{"formula": "Rh3Zn2In", "sg": "No. 123", "xc": "r2SCAN meta-GGA", "volume [Å³/atom]": 14.3}
{"formula": "YbHgSn", "sg": "No. 186", "case": "(0001) biaxial strain, ε = +1%", "xc": "DFT (PBEsol)", "computed band gap [eV]": 0.00}
{"formula": "KH2PO3S", "sg": "No. 8", "xc": "DFT (PBEsol)", "volume [Å³/atom]": 14.1, "experiment": "volume = 14.40 Å³/atom (293 K, diffraction)"}
{"formula": "Li2BaTiO4", "sg": "I-42m", "case": "+1.5% uniaxial strain along [001]", "xc": "HSE06 hybrid DFT", "computed smallest direct gap [eV]": 6.192}
{"formula": "FeCo2Pb", "sg": "No. 225", "xc": "HSE06 hybrid DFT", "bulk modulus [GPa]": 92}
{"formula": "VMo2CrO6", "sg": "No. 146", "xc": "DFT (PBEsol)", "bulk modulus [GPa]": 280}
{"formula": "chalcopyrite zinc silicon arsenide", "sg": "No. 122", "case": "2 GPa", "xc": "MACE-MPA-0 (machine-learned potential)", "volume [Å³/atom]": 21.8}
{"formula": "Rb2CdI3Cl", "sg": "No. 71", "case": "at the lattice parameters of Rb2MgI3Cl", "xc": "DFT (PBEsol)", "remark": "without LO-TO splitting", "highest zone-center phonon [cm-1]": 311}
{"formula": "Ca2BiSbO6", "sg": "R-3", "xc": "mBJ", "hole mass (harmonic mean over directions) [m_e]": 1.681}
{"formula": "AlSb", "sg": "F-43m", "xc": "r2SCAN meta-GGA", "mean lattice thermal conductivity at 300 K [W/(m K)]": 62.39, "mean lattice thermal conductivity at 300 K with a single isotope of each element [W/(m K)]": 66.07, "experiment": "thermal conductivity = 60 W/(m K) (sphalerite, 300 K)"}
{"formula": "Cu2NiSiS4", "sg": "No. 121", "xc": "r2SCAN meta-GGA", "remark": "not the ground state", "formation energy [eV/atom]": -0.54}
{"formula": "M-yttrium tantalate", "sg": "No. 15", "case": "1.5 GPa", "xc": "MACE-MPA-0 (machine-learned potential)", "lowest optical phonon at the zone centre (negative if imaginary) [cm⁻¹]": 108.2}